DFT results

In the lab, unstrained CaZrO3 (Pm-3m) shows a volume of 12.99 Å³/atom (diffraction). rigid-ion Morse (force field) predicts that CaZrO3 (calcium zirconium oxide) (space group #156) ((0001)-plane biaxial strain: -1%) has a mean atomic volume of 12.8 Å³/atom.
PBE gives HfTa (space group P4/mmm) a mean atomic volume of 20.4 Å³/atom.
MACE-MPA-0 (machine-learned potential) predicts that La2ScFeO6 (lanthanum scandium iron oxide) (space group #123) (under 5 GPa pressure) has a mean atomic volume of 12.5 Å³/atom.
When F6KRb2Sc (Fm-3m) is measured, the volume is 18.34 Å³/atom (300 K, diffraction). r²SCAN gives elpasolite F6KRb2Sc a mean atomic volume of 18.4 Å³/atom.
PET-OMat-S (machine-learned potential) gives Y2ScInN4 (yttrium scandium indium nitride) (space group #160) a mean atomic volume of 13.5 Å³/atom.
CHGNet 0.3.0 (machine-learned potential) predicts that ordered AlP0.25As0.75 (space group #25) ((001)-plane biaxial strain: +3%) has a mean atomic volume of 23.0 Å³/atom.
rSCAN gives MgSiAs2 (magnesium silicon arsenide) (space group #166) ((0001)-plane biaxial strain: +2%) a mean atomic volume of 19.2 Å³/atom.
r²SCAN gives bilayer Ruddlesden-Popper Mo2O7Sr3 a mean atomic volume of 13.5 Å³/atom.
r²SCAN predicts that Nb2MoN3 (niobium molybdenum nitride) (space group #187) (uniaxial strain ∥ [1-100]: +3%) has a mean atomic volume of 10.6 Å³/atom.
r²SCAN predicts that ordered In0.75Al0.25N (space group #6) has a mean atomic volume of 14.2 Å³/atom.
PBEsol gives YFe3GaBi (space group P-6m2) (+1.5% uniaxial strain along [1-100]) a mean atomic volume of 17.2 Å³/atom.
r²SCAN predicts that Hf3ZrTiN5 (hafnium zirconium titanium nitride) (space group #44) ((001)-plane biaxial strain: +1.5%) has a mean atomic volume of 11.5 Å³/atom.
PBEsol gives Fe2ZrSi2 (iron zirconium silicide) (space group #139) a mean atomic volume of 13.4 Å³/atom.
SevenNet-0 (machine-learned potential) gives Li2TaNbO6 (lithium tantalum niobium oxide) (space group #148) a mean atomic volume of 11.0 Å³/atom.
PBEsol gives intermetallic ScRu2 (space group #194) a mean atomic volume of 15.8 Å³/atom.
PBEsol predicts that Ge2HfN4 (space group #6) has a mean atomic volume of 13.8 Å³/atom.
PBE predicts that WCr2B3 (space group Amm2) (+2% biaxial strain in the (001) plane) has a mean atomic volume of 9.4 Å³/atom.
PBE gives Ca3Co6NiB2 (calcium cobalt nickel boride) (space group #166) a mean atomic volume of 13.4 Å³/atom.
MACE-MPA-0 (machine-learned potential) gives intermetallic MgAu2Al (space group #194) a mean atomic volume of 18.2 Å³/atom.
SevenNet-0 (machine-learned potential) gives BrCsI5RbSi (space group #44) ((001)-plane biaxial strain: +0.8%) a mean atomic volume of 42.5 Å³/atom.
SevenNet-l3i5 (machine-learned potential) predicts that Sr3TiRuO7 (strontium titanium ruthenium oxide) (space group #107) ((110)-plane biaxial strain: -4.5%) has a mean atomic volume of 12.7 Å³/atom.
In experiments on unstrained Ge2N2O (Cmc21), the volume is 13.68 Å³/atom (diffraction). LDA gives Ge2N2O (space group Cmc21) (+2% biaxial strain in the (100) plane) a mean atomic volume of 13.8 Å³/atom.
Experimentally, Li8PbO6 (R-3) has a volume of 9.24 Å³/atom (diffraction). LAK gives Li8PbO6 (octalithium plumbate) (space group #148) a mean atomic volume of 9.4 Å³/atom.
In experiments on GeS (Pnma), the volume is 20.54 Å³/atom (diffraction). MACE-MPA-0 (machine-learned potential) predicts that GeS (space group R3m) has a mean atomic volume of 21.0 Å³/atom.
Measurements on unstrained SiO2 (P6222) find a volume of 13.23 Å³/atom (diffraction). r²SCAN predicts that SiO2 (space group P6222) (+2.4% biaxial strain in the (10-10) plane) has a mean atomic volume of 14.0 Å³/atom.
PBE gives PtPdSi2 (platinum palladium silicide) (space group #26) (uniaxial strain ∥ [010]: +1.5%) a mean atomic volume of 15.3 Å³/atom.
LAK gives ordered Sc0.25Al0.75N (space group #215) a mean atomic volume of 11.5 Å³/atom.
PBE+D3(BJ) gives Nb2S7SeW2 (space group #6) a mean atomic volume of 18.3 Å³/atom.
PBEsol gives Sr2ZrRuO6 (space group I4/m) (-1.5% biaxial strain in the (001) plane) a mean atomic volume of 12.6 Å³/atom.
PBE predicts that V5CrRu10B4 (space group P4/m) has a mean atomic volume of 12.2 Å³/atom.
PBE gives intermetallic NbWMoNi (space group #216) a mean atomic volume of 15.3 Å³/atom.
PET-MAD-S 1.6 (machine-learned potential) gives GeS3SeSn (space group #1) a mean atomic volume of 27.2 Å³/atom.